Calculated properties

## orthorhombic SnSiO4 (No. 20), Cl dopant on an O site (site 2 of 2), 12.5% Cl doping
PBE0@PBE results
remark: doubtful
calculated maximum gap around the Fermi energy: 2.098 eV

## triclinic NbLi4KO5 (No. 2)
hybrid DFT (HSE06) results
calculated maximum gap around the Fermi energy: 5.611 eV
calculated energy gap between occupied and unoccupied states: 5.611 eV

## trigonal Al3Ga5Se8 (No. 156)
DFT (LDA) results
calculated maximum gap around the Fermi energy: 0.915 eV
calculated energy gap between occupied and unoccupied states: 0.915 eV

## indium monoselenide (InSe), Ga dopant on an In site in a sheet, 1 in every 16 substituted
DFT (r2SCAN) results
calculated maximum gap around the Fermi energy: 2.034 eV
calculated energy gap between occupied and unoccupied states: 2.034 eV

## calcite-type gallium borate (No. 167)
rVV10 results
calculated maximum gap around the Fermi energy: 4.208 eV
calculated energy gap between occupied and unoccupied states: 4.208 eV

## InGa3AlN5 (Cm)
HSE06@PBE results
calculated maximum gap around the Fermi energy: 2.370 eV
calculated energy gap between occupied and unoccupied states: 2.370 eV

## monoclinic Zn4CdS5 (No. 8)
HSE06@PBE results
calculated maximum gap around the Fermi energy: 2.710 eV
calculated energy gap between occupied and unoccupied states: 2.710 eV
measured: Zn4CdS5 (alloy, F-43m): band gap 3.25 eV (film, 190 nm, optical absorption)

## trigonal AlGa2P2As (No. 156), In dopant on a Ga site (next to 1 As and 3 P), 1 in every 8 substituted
DFT (LDA) results
calculated maximum gap around the Fermi energy: 1.319 eV
calculated energy gap between occupied and unoccupied states: 1.319 eV

## tetragonal strontium hydride bromide (SrHBr) (No. 129), Te dopant on a Br site, 1 in every 16 substituted
HSE06+D3(BJ) results
calculated maximum gap around the Fermi energy: 2.833 eV
calculated energy gap between occupied and unoccupied states: 1.313 eV
cell spin magnetic moment: 1 μ_B
maximum local spin moment: 0.405 μ_B

## cubic Na4Br3Cl (No. 221)
PBE0 results
calculated maximum gap around the Fermi energy: 6.220 eV
calculated energy gap between occupied and unoccupied states: 6.220 eV

## tetragonal lanthanum copper oxyselenide (LaCuOSe) (No. 129), Pb dopant on a La site, 1 in every 8 substituted
DFT-PBEsol results
calculated maximum gap around the Fermi energy: 1.706 eV
calculated energy gap between occupied and unoccupied states: 0.000 eV
measured: undoped LaCuOSe (ZrCuSiAs type, P4/nmm): band gap 2.8 eV

## BiSnSbS4, Br dopant on a S site (next to 3 Sb and 3 Sn) in a sheet, 1 in every 16 substituted
DFT-PBEsol results
calculated maximum gap around the Fermi energy: 0.551 eV
calculated energy gap between occupied and unoccupied states: 0.000 eV